{"formula": "antiperovskite Fe3RhN", "xc": "r²SCAN", "net moment [μB per atom]": 1.92, "experimental value": "saturation moment per atom = 1.66 μB (powder, saturation magnetisation)"}
{"formula": "PbAu2O5 (lead gold oxide)", "sg": "P-1", "xc": "r2SCAN+rVV10", "net moment [μB per atom]": 0.00}
{"formula": "MgSe (magnesium selenide)", "sg": "Pm-3n", "xc": "r2SCAN+rVV10", "net moment [μB per atom]": 0.00}
{"formula": "Li3NbO4", "sg": "P4122", "xc": "r²SCAN", "net moment [μB per atom]": 0.00}